Simulation summary

orthorhombic Cu7Ge (Pmmn) by DFT (r2SCAN) → density ρ 9.04 g/cm^3, energy relative to the most stable decomposition products 11 meV per atom, cohesive energy of the solid 3.88 eV atom⁻¹, density of states at the Fermi energy 0.29 per eV per atom
orthorhombic BeMo (Cmcm) by DFT (r2SCAN) → B0 223 GPa
triclinic GeTe3 (P1) by hybrid DFT (HSE06) → calculated lowest direct bandgap 0.36 eV
K3Ni2O4 (Cmcm) by r2SCAN+U+rVV10 → ΔEf -1.3 eV atom⁻¹
monoclinic GdB2O4F (P2_1/c) by DFT (r2SCAN) → density ρ 5.60 g/cm^3, energy relative to the most stable decomposition products 62 meV per atom, cohesive energy of the solid 6.71 eV atom⁻¹
tetragonal Al2ZnZr (111) surface (P4/mmm) by RPBE (remark: on (111), C next to Al, O to Al and Zr) → dissociative chemisorption energy of CO2 with fragments on neighbouring sites at the RPBE level -0.90 eV
orthorhombic GaZn5Mn2 (201) surface (Pbam) by DFT (r2SCAN) (remark: on (201), O next to Ga, Mn and Zn, H to Mn and Zn) → r2SCAN energy of H2O fragments coadsorbed on neighboring sites -0.30 eV
orthorhombic Ga3CuHf3 (130) surface (Cmcm) by DFT (r2SCAN) → work function Φ 4.3 eV
A-La2O3 by DD-r2SCANH with spin-orbit coupling → DD-r²SCANH Eg(min. direct) − Eg(fundamental) 0.13 eV
Sr2YTaO6 (P21/c) by DFT (r2SCAN) → magnetization M 0.0 μB/atom
tetragonal Co2DyGe2 (116) surface (I4/mmm) by DFT (r2SCAN) → surface energy σ 1.4 J/m2
defect chalcopyrite In2ZnTe4, tellurium vacancy (VTe) by r2SCAN+rVV10, against HSE06's band edges → donor level below the CBM 1.58 eV, acceptor ionization energy ΔEA from the valence band edge 1.34 eV, deepest defect transition level, from the nearer of the VBM and CBM 0.39 eV
orthorhombic TaSi (Pnma) by DFT (r2SCAN) → volume 15 Å3/atom
Rb2U3O8(TeO3)2 (P-1) by DFT (r2SCAN) → volume 18 Å3/atom [experiment: volume 17.52 Å³/atom (diffraction)]
Eu2HgTl (Fm-3m) by r2SCAN+rVV10 → ΔEf -0.6 eV atom⁻¹
monoclinic Sn3Ca2O8 (C2/m) by a hybrid's calculation of manganese's light (HSE06 ΔSCF on r2SCAN+U's structure, scaled to measurement) → Eem(Mn²⁺) 2.031 eV